Simulation summary

LiGaAsCl (I212121, no. 24) | PBE (remark: without LO-TO splitting) | top zone-centre optical mode 315 cm^-1
Al2AsSb (P3m1, no. 156), -3% biaxial strain in the (0001) plane, other dimensions held | r2SCAN (remark: without LO-TO splitting) | top zone-centre optical mode 397 cm^-1
WMoO4 (P-6m2, no. 187), +1% uniaxial strain along [1-100], other dimensions held | PET-MAD-S 1.6+D3(BJ) (machine-learned potential) (remark: without LO-TO splitting) | top zone-centre optical mode 774 cm^-1
InAlAsSb (R3m, no. 160) | LDA (remark: without LO-TO splitting) | top zone-centre optical mode 352 cm^-1
hcp Rh | MEAM (force field) (remark: without LO-TO splitting) | top zone-centre optical mode 319 cm^-1
MgZnO2 (R-3m), -3% uniaxial strain along [0001], other dimensions held | PBEsol (remark: without LO-TO splitting) | top zone-centre optical mode 555 cm^-1
LaLuAl2O6 (Imm2, no. 44) | MACE-MPA-0 (machine-learned potential) (remark: without LO-TO splitting) | top zone-centre optical mode 730 cm^-1
InGa3S4 (P3m1, no. 156) | PBE+D3(BJ) (remark: without LO-TO splitting) | top zone-centre optical mode 345 cm^-1
Li3Ca3CdPb (R-3m) | MACE-MPA-0 (machine-learned potential) (remark: without LO-TO splitting) | top zone-centre optical mode 264 cm^-1
Pb2ZrHfO6 (P4mm, no. 99) | PBE (remark: without LO-TO splitting) | top zone-centre optical mode 756 cm^-1
W3MoO12 (P4, no. 75), -1% biaxial strain in the (001) plane | PBE (remark: without LO-TO splitting) | top zone-centre optical mode 1032 cm^-1
CdHgZn2S4 (Cm, no. 8) | Stillinger-Weber (force field) (remark: without LO-TO splitting) | top zone-centre optical mode 448 cm^-1
InB2N3 (Cmc21) | SevenNet-l3i5 (machine-learned potential) (remark: without LO-TO splitting) | top zone-centre optical mode 1000 cm^-1
Ag2Bi2SO3 (Imm2) | MACE-MPA-0+D3(BJ) (machine-learned potential) (remark: without LO-TO splitting) | top zone-centre optical mode 389 cm^-1
RbLaS2 (R-3m, no. 166) | PBEsol (remark: without LO-TO splitting) | top zone-centre optical mode 238 cm^-1
WRe3B8 (Imm2) | PET-OMAD-S (machine-learned potential) (remark: without LO-TO splitting) | top zone-centre optical mode 769 cm^-1
Th2Cu (I4/mcm, no. 140) | PBEsol (remark: without LO-TO splitting) | top zone-centre optical mode 146 cm^-1
FePt2 (I4/mmm, no. 139) | PBE (remark: without LO-TO splitting) | top zone-centre optical mode 254 cm^-1
Ba2AlNbO6 (Fm-3m, no. 225) | r²SCAN+rVV10 (remark: without LO-TO splitting) | top zone-centre optical mode 770 cm^-1
Ti3Ta3C4N2 (P4mm, no. 99) | PET-OMat-S (machine-learned potential) (remark: without LO-TO splitting) | top zone-centre optical mode 677 cm^-1
Mg2TiMnO6 (P4/mmm, no. 123) | PET-OMat-S (machine-learned potential) (remark: not the ground state; without LO-TO splitting) | top zone-centre optical mode 779 cm^-1
Mg2SiO4 (P-3m1, no. 164), +1% uniaxial strain along [0001] | PBEsol (remark: without LO-TO splitting) | top zone-centre optical mode 944 cm^-1; vs lab value: unstrained Mg2SiO4 (Fd-3m): highest zone-centre phonon 834 cm⁻¹ (Raman)
La2LuAlO6 (P4/mmm, no. 123) | MACE-MPA-0 (machine-learned potential) (remark: without LO-TO splitting) | top zone-centre optical mode 764 cm^-1
WHfV2O8 (Cmmm, no. 65) | PET-OMat-S (machine-learned potential) (remark: without LO-TO splitting) | top zone-centre optical mode 825 cm^-1
Ga2PAs (P-4m2) | PBE (remark: without LO-TO splitting) | top zone-centre optical mode 346 cm^-1
Ni3GeSi2 (Pmm2, no. 25) | MACE-MPA-0 (machine-learned potential) (remark: without LO-TO splitting) | top zone-centre optical mode 341 cm^-1
RuNi3Si8 (P4/mmm) | MACE-MPA-0 (machine-learned potential) (remark: without LO-TO splitting) | top zone-centre optical mode 337 cm^-1
CdHgS2 (P-4m2) | PBE (remark: without LO-TO splitting) | top zone-centre optical mode 263 cm^-1
Cu2O (Pn-3m), +4.5% biaxial strain in the (001) plane | PBE (remark: without LO-TO splitting) | top zone-centre optical mode 604 cm^-1; vs lab value: unstrained Cu2O (Pn-3m): highest zone-centre phonon 79 meV (Γ4- (Γ15-) mode)
RhPtAl2 (P4/mmm, no. 123), -1.5% biaxial strain in the (001) plane | PET-MAD-S 1.6 (machine-learned potential) (remark: without LO-TO splitting) | top zone-centre optical mode 390 cm^-1
CdPbSe2 (P4mm, no. 99) | LDA (remark: without LO-TO splitting) | top zone-centre optical mode 203 cm^-1
SiZrN2 (P4/mmm, no. 123) | PET-OMAD-S (machine-learned potential) (remark: without LO-TO splitting) | top zone-centre optical mode 564 cm^-1